Calculated properties

r²SCAN predicts that SrLi4Ge3 (P4/mmm, no. 123) (cell parameters taken from SrMg4Ge3) has a nearest-neighbor distance averaged over all atoms of 2.713 angstrom and an average distance from the Li site to its 4 nearest neighbors of 2.777 angstrom.

HISS predicts that Sc2Y2GaSb5 (R-3m, no. 166) has a calculated energy gap of 0.0 eV.

r²SCAN gives CTi2 (P-3m1, no. 164) a density ρ of 4.491 g/cc, a nearest-neighbor distance averaged over all atoms of 2.113 angstrom, a length of lattice vector a of 3.059 angstrom, a cell length c of 4.915 angstrom and an average distance from the Ti site to its 3 nearest neighbors of 2.113 angstrom.

PET-OMat-S+D3(BJ) (machine-learned potential) predicts that C2H6Zn (P21/c, no. 14) (remark: without LO-TO splitting) has a highest Γ-point phonon frequency of 3060 1/cm.

r2SCAN+rVV10 predicts that In4BaAs2 (R-3m, no. 166) (cell parameters taken from Li4BaAs2) has a density of states within about 0.2 eV of the Fermi energy of 0.592 states/eV per atom.

r²SCAN gives ordered Rb0.5Na0.5PbSb0.25As0.75 (Cm, no. 8) ((001) in-plane biaxial strain of +2%) a calculated smallest direct gap of 0.713 eV.

HSE gives Ti4Co3IrBi4 (P-43m, no. 215) a cell volume per atom of 18 Å^3/atom.

LDA predicts that K3Rb2AuO2Te (P-4m2, no. 115) has an effective mass of electrons of 0.90 mₑ.

SevenNet-l3i5 (machine-learned potential) gives Zn8S3O2SeTe2 (Pmm2, no. 25) a cell volume per atom of 21 Å^3/atom.

G0W0+BSE predicts that carbon disulphide (CS2) (P42/mnm, no. 136) (P = 2 GPa) has an EB of the lowest-lying direct exciton of 1.603 eV, an energy of the lowest optically active exciton of 3.449 eV and an index of refraction at 589 nm (excitons included) of 2.062.

HSE predicts that beta-TaNO (P21/c) has a calculated energy gap of 3.2 eV. When TaNO (P21/c) is measured, the band gap is 2.5 eV.

GGA-PBEsol gives scandium(III) oxide (Sc2O3) (R-3c, no. 167) a cell volume per atom of 12 Å^3/atom. Experiment gives Sc2O3 (Ia-3) a volume of 11.92 Å³/atom (diffraction).

vdW-DF-C09 predicts that Hf2NiCu3AlGa (P3m1) (+2.25% biaxial strain in the (0001) plane, other dimensions held) has a density of states within about 0.4 eV of the Fermi energy of 0.433 states/eV per atom.

MS2 predicts that AlAuB4 (P6/mmm) (at 9 GPa) has a density of states within about 0.2 eV of the Fermi energy of 0.116 states/eV per atom.

r2SCAN+rVV10 gives WSTe (P3m1, no. 156) a density ρ of 8.744 g/cc, a nearest-neighbor distance averaged over all atoms of 2.525 angstrom, a length of lattice vector a of 3.340 angstrom, a cell length c of 20.26 angstrom and an average distance from the W site to its 3 nearest neighbors of 2.407 angstrom.

r²SCAN gives Nb2TaMo6 (C2/m, no. 12) a length of lattice vector a of 13.17 angstrom, a b lattice parameter of 4.511 angstrom, a cell length c of 5.314 angstrom, a density ρ of 10.63 g/cc, a nearest-neighbor distance averaged over all atoms of 2.747 angstrom and a lattice parameter β (conventional cell) of 111.2 deg.

GGA-PBEsol gives Ru3IrCo3 (R3m, no. 160) a formation energy from the elements of 0.2 eV per atom.

HSE12 predicts that manganese mononitride (MnN) (I4/mmm, no. 139) ((001) in-plane biaxial strain of -1%) has a calculated energy gap of 0.0 eV.

HSE predicts that TaPt3 (Pm-3m) has a density of states within about 0.2 eV of the Fermi energy of 0.904 states/eV per atom and a mean Fermi velocity ⟨vF⟩ of 3.512 10⁵ m/s.

PET-OMat-S (machine-learned potential) predicts that FeCoNi3 (R3m, no. 160) has a compression modulus of 173 GPa.

MS1 gives zirconium oxide (ZrO2) (Pca21, no. 29) ((010) in-plane biaxial strain of -1.5%) a calculated energy gap of 4.4 eV. In experiments on unstrained ZrO2 (phase not stated), the band gap is 5.8 eV.

r²SCAN predicts that AuCu2GeTe4 (I-42m) (+3% biaxial strain in the (001) plane) has a density of states within about 0.2 eV of the Fermi energy of 0.505 states/eV per atom, an elastic strain energy of 7.989 meV per atom and an average in-plane stress (tensile positive) of 1.542 GPa.

r²SCAN gives GeZrTi2O8 (P422, no. 89) a calculated energy gap of 0.9 eV.

LDA gives HfCr3C2N2 (R-3m, no. 166) (remark: not the ground state) a total magnetic moment per atom of 0.3 μB per atom.

MACE-MPA-0 (machine-learned potential) predicts that Ba2AcLaO4I2 (Cm, no. 8) has a transverse elastic wave velocity in the polycrystal of 1.630 km/s and a ΘD (elastic) of 178.8 K.

GGA-PBEsol predicts that Zr3S (P6322, no. 182) has a length of lattice vector a of 5.841 angstrom, a cell length c of 5.706 angstrom, a density ρ of 6.024 g/cc and a nearest-neighbor distance averaged over all atoms of 2.449 angstrom.

r2SCAN+D3(BJ) gives C7H6N2 (P21, no. 4) (P = 0.5 GPa) a cell volume per atom of 9 Å^3/atom. When C7H6N2 (P21) at ambient pressure is measured, the volume is 9.55 Å³/atom (110 K, diffraction).

MACE-MPA-0 (machine-learned potential) predicts that CaSiSe3 (Pm-3m, no. 221) has a cell volume per atom of 24 Å^3/atom.

HSE gives LaAgO2 (P63/mmc, no. 194) (cell parameters taken from GdAgO2) a calculated energy gap of 4.2 eV.

HSE gives Sc6AsN5 (P31m, no. 157) ((0001) in-plane biaxial strain of +1%) a calculated smallest direct gap of 2.744 eV, an elastic strain energy of 1.354 meV per atom and an average in-plane stress (tensile positive) of 1.317 GPa.

optB88-vdW gives C5H8Te3 (C2/c, no. 15) a calculated smallest direct gap of 1.025 eV.

HLE17 gives monoclinic NbTe2 (C2/m) (-0.5% biaxial strain in the (100) plane) a density of states within about 0.2 eV of the Fermi energy of 0.473 states/eV per atom.